{"formula": "IrCu2Nb", "sg": "P4/mmm", "case": "same cell size and shape as NbRu2Ir", "xc": "PBEsol", "mean NN distance [Å]": 2.728, "mean bond length between the Cu site and its 12 nearest neighbours [Å]": 2.730}
{"formula": "HfTa3C4", "sg": "Pm-3m", "case": "same cell size and shape as Ta3TiC4", "xc": "PBEsol", "mean NN distance [Å]": 2.204, "mean bond length between the Hf site and its 6 nearest neighbours [Å]": 2.204}
{"formula": "Pb2SnS3", "sg": "I4/mmm", "case": "on the lattice of Pb2SnSe3", "xc": "r2SCAN", "mean NN distance [Å]": 2.999, "mean bond length between the S site and its 6 nearest neighbours [Å]": 3.065}
{"formula": "Pt2La", "sg": "Fd-3m", "case": "same cell size and shape as YPt2", "xc": "PBEsol", "mean NN distance [Å]": 2.840, "mean bond length between the La site and its 16 nearest neighbours [Å]": 3.184}
{"formula": "NbP2", "sg": "C2/m", "case": "on the lattice of NbAs2", "xc": "PBEsol", "mean NN distance [Å]": 2.549, "d_avg (P site to first-shell neighbours) [Å]": 2.754}
{"formula": "HgLi", "sg": "Pm-3m", "case": "same cell size and shape as LiAg", "xc": "PBEsol", "mean NN distance [Å]": 2.688, "mean bond length between the Hg site and its 8 nearest neighbours [Å]": 2.688}
{"formula": "AuCu", "sg": "P4/mmm", "case": "on the lattice of NiCu", "xc": "PBEsol", "mean NN distance [Å]": 2.465, "mean bond length between the Au site and its 12 nearest neighbours [Å]": 2.479}
{"formula": "WGeC2", "sg": "R3m", "case": "same cell size and shape as WSiC2", "xc": "r2SCAN", "mean NN distance [Å]": 1.947, "mean bond length between the Ge site and its 4 nearest neighbours [Å]": 1.921}
{"formula": "CaGaO", "sg": "P4/nmm", "case": "on the lattice of CaGaN", "xc": "r2SCAN", "mean NN distance [Å]": 2.230, "d_avg (O site to first-shell neighbours) [Å]": 2.192}
{"formula": "YGa2", "sg": "P6/mmm", "xc": "PBEsol", "remark": "doubtful", "mean NN distance [Å]": 2.649, "cell length c [Å]": 4.042, "mean bond length between the Ga site and its 3 nearest neighbours [Å]": 2.403, "observed": "a = 4.197, c = 4.094 Å (polycrystal, powder X-ray diffraction)"}
{"formula": "rock-salt MgS", "sg": "Fm-3m", "case": "+1.5% shear strain between [110] and [001]", "xc": "PBEsol", "mean NN distance [Å]": 2.591, "minimum first-shell distance around Mg [Å]": 2.591, "d_max from Mg to its first coordination shell [Å]": 2.591}
{"formula": "zinc-blende CdS", "sg": "F-43m", "case": "-3.6% biaxial strain in the (001) plane, other dimensions held", "xc": "PBEsol", "mean NN distance [Å]": 2.466, "minimum first-shell distance around S [Å]": 2.466, "d_max from S to its first coordination shell [Å]": 2.466}
{"formula": "B1 LaS", "case": "(001) biaxial strain, ε_∥ = +3%, ε_⊥ = 0", "xc": "PBEsol", "mean NN distance [Å]": 2.903, "minimum first-shell distance around S [Å]": 2.903, "d_max from S to its first coordination shell [Å]": 2.990}
{"formula": "α-quartz SiO2", "sg": "P3121", "case": "(0001) biaxial strain, ε_∥ = +1%, ε_⊥ = 0", "xc": "PBEsol", "mean NN distance [Å]": 1.621, "minimum first-shell distance around O [Å]": 1.621, "d_max from O to its first coordination shell [Å]": 1.624}
{"formula": "MgCu2-type Pt2Y", "case": "same cell size and shape as LaPt2", "xc": "PBEsol", "mean NN distance [Å]": 2.897, "mean bond length between the Y site and its 16 nearest neighbours [Å]": 3.248}
{"formula": "NbV", "sg": "Pm-3m", "case": "same cell size and shape as VMn", "xc": "PBEsol", "mean NN distance [Å]": 2.457, "mean bond length between the Nb site and its 8 nearest neighbours [Å]": 2.457}
{"formula": "Al2ZnSe4", "sg": "I-4", "case": "same cell size and shape as CdAl2Se4", "xc": "PBEsol", "mean NN distance [Å]": 2.435, "mean bond length between the Zn site and its 4 nearest neighbours [Å]": 2.503}
{"formula": "GaSrSiH", "sg": "P3m1", "case": "biaxially strained by +1% in the (0001) plane", "xc": "PBEsol", "remark": "doubtful", "mean NN distance [Å]": 2.107}
{"formula": "lime (CaO)", "case": "same cell size and shape as CdO", "xc": "PBEsol", "mean NN distance [Å]": 2.351, "mean bond length between the Ca site and its 6 nearest neighbours [Å]": 2.351}
{"formula": "Be", "sg": "P63/mmc", "case": "(10-10) biaxial strain, ε_∥ = +1.5%, ε_⊥ = 0", "xc": "PBEsol", "mean NN distance [Å]": 2.233, "minimum first-shell distance around Be [Å]": 2.233, "d_max from Be to its first coordination shell [Å]": 2.287}
{"formula": "ScN", "sg": "Fm-3m", "case": "same cell size and shape as TiN", "xc": "PBEsol", "mean NN distance [Å]": 2.103, "mean bond length between the Sc site and its 6 nearest neighbours [Å]": 2.103}
{"formula": "MoRuN", "sg": "P4/nmm", "case": "on the lattice of TaRuN", "xc": "r2SCAN", "mean NN distance [Å]": 2.093, "mean bond length between the Mo site and its 5 nearest neighbours [Å]": 2.167}
{"formula": "Ga2PSb", "sg": "R-3m", "case": "same cell size and shape as In2PSb", "xc": "PBEsol", "mean NN distance [Å]": 2.778, "mean bond length between the Ga site and its 6 nearest neighbours [Å]": 2.899}
{"formula": "bcc V", "case": "uniaxially strained by +1.5% along [001], zero transverse strain", "xc": "PBEsol", "mean NN distance [Å]": 2.576, "minimum first-shell distance around V [Å]": 2.576, "d_max from V to its first coordination shell [Å]": 2.576}
{"formula": "YScN2", "sg": "P-4m2", "case": "on the lattice of YGaN2", "xc": "PBEsol", "mean NN distance [Å]": 2.079, "mean bond length between the Sc site and its 4 nearest neighbours [Å]": 2.048}
{"formula": "Ga2Li3", "sg": "R-3m", "case": "under +1.8% shear between [0001] and [11-20]", "xc": "PBEsol", "mean NN distance [Å]": 2.625, "minimum first-shell distance around Li [Å]": 2.617, "d_max from Li to its first coordination shell [Å]": 3.170}
{"formula": "RuMo", "sg": "P-3m1", "case": "on the lattice of RuIr", "xc": "PBEsol", "mean NN distance [Å]": 2.603, "mean bond length between the Mo site and its 12 nearest neighbours [Å]": 2.711}
{"formula": "Pd2AuAgSn", "sg": "P3m1", "case": "on the lattice of Pd2AuInSn", "xc": "r2SCAN", "mean NN distance [Å]": 2.715, "mean bond length between the Ag site and its 8 nearest neighbours [Å]": 2.891}
{"formula": "Sn2GeSi", "sg": "P-4m2", "case": "uniaxially strained by +3% along [001], zero transverse strain", "xc": "r2SCAN", "mean NN distance [Å]": 2.646, "minimum first-shell distance around Ge [Å]": 2.670, "d_max from Ge to its first coordination shell [Å]": 2.670}
{"formula": "antiperovskite La3AlN", "sg": "Pm-3m", "case": "on the lattice of La3InN", "xc": "r2SCAN", "mean NN distance [Å]": 2.781, "mean bond length between the Al site and its 12 nearest neighbours [Å]": 3.632}
{"formula": "Al2GaPN4", "sg": "I-42m", "case": "same cell size and shape as GaAl2BN4", "xc": "PBEsol", "mean NN distance [Å]": 1.741, "mean bond length between the P site and its 4 nearest neighbours [Å]": 1.649}
{"formula": "rock-salt SrS", "sg": "Fm-3m", "case": "under +3% shear between [001] and [110]", "xc": "PBEsol", "mean NN distance [Å]": 2.984, "minimum first-shell distance around Sr [Å]": 2.984, "d_max from Sr to its first coordination shell [Å]": 2.984}